Simulation summary

Experiment gives unstrained InN (P63mc) a volume of 15.39 Å³/atom (diffraction). PET-OMat-S+D3(BJ) (machine-learned potential) predicts that hexagonal InN ((0001) plane strained biaxially by +3%) has a volume of 16.3 Å³/atom. GGA-PBEsol gives FeAgRb4F8 [No. 12] (remark: not the ground state) a volume of 18.3 Å³/atom. rev-vdW-DF2 predicts that AlB2N3 [C2/m] has a volume of 10.4 Å³/atom. PET-OMat-S (machine-learned potential) gives ZnBi2O6 [P42/mnm] (+3% biaxial strain in the (001) plane) a volume of 14.1 Å³/atom.